Simulation summary

Calculations on LiHg3 (P63/mmc) (+3.6% biaxial strain in the (0001) plane) with WC yield a density of states within about 0.2 eV of the Fermi energy of 0.277 states/eV per atom.

With r2SCAN, we obtain for NiFe7B4 (#35) (remark: doubtful: it includes the strain energy of another functional's geometry) a formation enthalpy of -0.21 eV atom⁻¹.

Calculations on Mo2P3F3 (#65) (at 6 GPa) with LDA yield a density of states within about 0.2 eV of the Fermi energy of 0.373 states/eV per atom.

With vdW-DF-cx, we obtain for Si4GeSn3 (Cm) (+1% uniaxial strain along [100]) a density of states within about 0.2 eV of the Fermi energy of 0.030 states/eV per atom.

Calculations on Ni2Al5 (#139) (+1.2% uniaxial strain along [110]) with EAM (force field) yield a volume per atom of 13.5 Å³ per atom.

Calculations on InN with PBEsol yield a bulk modulus B0 of 138 GPa. In the lab, it shows a bulk modulus of 125 GPa (wurtzite, X-ray diffraction).

With PBE, we obtain for Sc4O3Te3 (P2/m) a density of states within about 0.2 eV of the Fermi energy of 0.494 states/eV per atom.

With SevenNet-l3i5 (machine-learned potential), we obtain for HfSi3C2Ge2 (Pm) a bulk modulus B0 of 117 GPa.

With SCAN, we obtain for PtPdSi2 (#4) (remark: doubtful: it includes the strain energy of another functional's geometry) a formation enthalpy of -0.72 eV atom⁻¹.

Calculations on BaTiO3 (Amm2) (+2% biaxial strain in the (010) plane) with PBE yield a volume per atom of 14.2 Å³ per atom. Measurements on unstrained BaTiO3 (Amm2) find a volume of 12.85 Å³/atom (diffraction).

With r2SCAN, we obtain for CdSiNSb (#156) (+1.5% uniaxial strain along [1-100]) a ΔE vs. the undeformed cell of 1.535 meV atom⁻¹ and an axial stress under uniaxial loading (tensile positive) of 1.650 GPa.

Calculations on V4GeSn3 (#10) with PET-OMat-S (machine-learned potential) yield a volume per atom of 19.9 Å³ per atom.

Calculations on HfWO5 (#51) (at 10 GPa) with r2SCAN yield a theoretical energy gap of 0.43 eV.

With Tersoff (force field), we obtain for 15R-SiC (-1.5% biaxial strain in the (0001) plane) a ΔE vs. the undeformed cell of 8.921 meV atom⁻¹ and a mean biaxial stress (tension positive) of -9.432 GPa.

With PBEsol, we obtain for InGa2As3 (#156) (-0.8% biaxial strain in the (10-10) plane) a minimum optical phonon frequency ω_min at the Γ point (imaginary modes negative) of 40.52 cm⁻¹.

Calculations on zinc-blende SiGe (F-43m) with GFN1-xTB (tight binding) yield a hardness (Vickers, empirical estimate) of 5.951 GPa, a vL (polycrystal) of 5.974 km s⁻¹, an aggregate shear-wave velocity VS of 3.302 km s⁻¹ and a ΘD (elastic) of 384.4 K.

With rigid-ion Morse (force field), we obtain for Mg4GeSiO8 (#156) a minimum optical phonon frequency ω_min at the Γ point (imaginary modes negative) of 86.62 cm⁻¹.

Calculations on Mn6IrCoN2 (#225) with SevenNet-l3i5 (machine-learned potential) yield a bulk modulus B0 of 119 GPa.

Calculations on Pb2Hg3Se5 (I-4m2) with PBEsol (remark: doubtful) yield a harmonic mean of the directional hole effective masses of 0.382 m0.

With PBE, we obtain for BeZnO2 (#31) (-1% biaxial strain in the (001) plane) a distance from Be to its farthest first-shell neighbor of 1.741 Å and a relative change in the (001) interplanar spacing of 0.822 %.

Calculations on In2GaAl3N6 (#156) (at 10 GPa) with PBE yield a length of lattice vector a of 3.217 Å, a unit-cell parameter c of 15.89 Å, a density ρ of 5.415 g/cm³, a ⟨dNN⟩ of 1.916 Å, a min. Ga–1NN distance of 1.910 Å and a distance from Ga to its farthest first-shell neighbor of 1.960 Å.

With PET-MAD-S 1.6+D3(BJ) (machine-learned potential), we obtain for In4Se3S (#156) a minimum optical phonon frequency ω_min at the Γ point (imaginary modes negative) of 18.85 cm⁻¹.

Calculations on monoclinic InSe with PET-OMAD-S+D3(BJ) (machine-learned potential) yield a volume per atom of 23.8 Å³ per atom.

Calculations on MnCl2 (#137) with PBE0 (remark: not the ground state) yield a highest spin moment of any atom of 4.546 μ_B.

With PBEsol, we obtain for ScCdInO4 (#160) a formation enthalpy of -2.11 eV atom⁻¹.

Calculations on TiHfCN (#160) with PBE yield a length of lattice vector a of 3.155 Å, a unit-cell parameter c of 15.39 Å, a density ρ of 9.478 g/cm³, a ⟨dNN⟩ of 2.208 Å, a min. Hf–1NN distance of 2.256 Å and a distance from Hf to its farthest first-shell neighbor of 2.261 Å.

Calculations on YTaO4 (P21) (+2.4% biaxial strain in the (001) plane) with PET-OMat-S+D3(BJ) (machine-learned potential) yield a ΔE vs. the undeformed cell of 14.60 meV atom⁻¹ and a mean biaxial stress (tension positive) of 7.979 GPa.

Calculations on Pb2TiMnO6 (#123) with RPBE yield a density of states within about 0.2 eV of the Fermi energy of 0.192 states/eV per atom, a near-EF spin polarization of 88.19 % and a highest spin moment of any atom of 2.872 μ_B.

With PBEsol, we obtain for InGa5N4As2 (#8) (-3% uniaxial strain along [010]) a volume per atom of 15.0 Å³ per atom.

With PBE, we obtain for Zr2O3S (#25) a density ρ of 4.287 g/cm³, a ⟨dNN⟩ of 2.102 Å, a length of lattice vector a of 3.957 Å, a cell length b of 7.246 Å, a unit-cell parameter c of 7.093 Å and an average S-site bond length (4 nearest neighbors) of 2.678 Å.

Calculations on NaBiTi2O6 (#99) with HSEsol yield a theoretical energy gap of 3.68 eV. Experiment gives Na0.5Bi0.5TiO3 (alloy, R3c) an optical gap of 3.03 eV (ceramic, direct-gap Tauc extrapolation, UV-visible Tauc plot).

With MACE-MPA-0 (machine-learned potential), we obtain for MgZrTa2O8 (#3) a G_VRH of 65.27 GPa, a Hill-averaged Young's modulus of 171.7 GPa, a polycrystalline Poisson's ratio ν (Hill average) of 0.315, a vL (polycrystal) of 5.895 km s⁻¹, an aggregate shear-wave velocity VS of 3.064 km s⁻¹ and a ΘD (elastic) of 445.3 K.